Mo2W5 [C2/m, monoclinic], biaxially strained by -2.4% in the (010) plane; GGA-PBE; cell length a 9.308 angstrom; cell length b 4.588 angstrom; cell parameter along the c axis 5.150 angstrom; calculated density 16.86 g/cm3; ⟨dNN⟩ 2.684 angstrom; shortest Mo–neighbor distance in the first coordination shell 2.680 angstrom
zinc blende gallium arsenide [F-43m, cubic]; GFN1-xTB (tight binding); volume per atom 24.1 A^3/atom [observed: volume 22.59 Å³/atom (diffraction)]
Al3As3Ga2P2 [R3m, rhombohedral], +2% uniaxial strain parallel to [1-100]; MACE-MPA-0+D3(BJ) (machine-learned potential); E(ε) − E(0) 2.813 meV per atom; uniaxial normal stress (compression negative) 2.094 GPa
In2GaP3 [Imm2]; SevenNet-0 (machine-learned potential); ΔEf -0.27 eV per atom
FeCo2Ni4Au [Pmm2], -2% biaxial strain in the (100) plane; EAM (force field); volume per atom 11.6 A^3/atom
Zn10SSe8Te [Cm]; PET-MAD-S 1.6 (machine-learned potential); volume per atom 22.9 A^3/atom
HfTi3O8 [C222], +2.4% uniaxial strain along [010]; DFT-LDA; E(ε) − E(0) 2.240 meV per atom; uniaxial normal stress (compression negative) 2.745 GPa
Cu3Au-type TiZn3; DFT-LDA; bulk modulus B 130 GPa
SnSi2 [P3m1]; WC; theoretical bandgap 0.00 eV
CuMnSb [I-4m2, tetragonal], +1% uniaxial strain parallel to [110]; GGA-PBE; cell length a 4.329 angstrom; cell parameter along the c axis 6.045 angstrom; calculated density 7.044 g/cm3; ⟨dNN⟩ 2.640 angstrom; shortest Sb–neighbor distance in the first coordination shell 2.640 angstrom; maximum distance from Sb to its first-shell neighbors 2.640 angstrom
cesium hexafluorobismuthate [R-3, rhombohedral]; GGA-PBE; calculated density 4.457 g/cm3; ⟨dNN⟩ 2.183 angstrom; cell parameter along the c axis 8.528 angstrom; average nearest-neighbor distance at the 6-coordinate Bi site 2.037 angstrom [observed: a = 7.93, c = 8.27 Å (powder)]
AlAs3Ga2 [Imm2, orthorhombic], +3% uniaxial strain parallel to [010]; revPBE; E(ε) − E(0) 6.965 meV per atom; uniaxial normal stress (compression negative) 2.812 GPa
Cu4Ni [R-3m, rhombohedral], +2.4% uniaxial strain parallel to [0001]; PET-OMat-S (machine-learned potential); E(ε) − E(0) 4.430 meV per atom; uniaxial normal stress (compression negative) 5.088 GPa
tungsten disulfide [P6_3/mmc, hexagonal], biaxially strained by +1.5% in the (0001) plane; GFN1-xTB (tight binding); volume per atom 17.5 A^3/atom [observed: unstrained WS2 (P63/mmc): volume 17.68 Å³/atom (diffraction)]
BaCaMg4P4 [P2/m], +2% biaxial strain in the (100) plane; r²SCAN; volume per atom 24.1 A^3/atom
HgN2Si [P3m1, trigonal]; r²SCAN (remark: doubtful); N(E) within ~0.2 eV of EF 0.060 states/eV per atom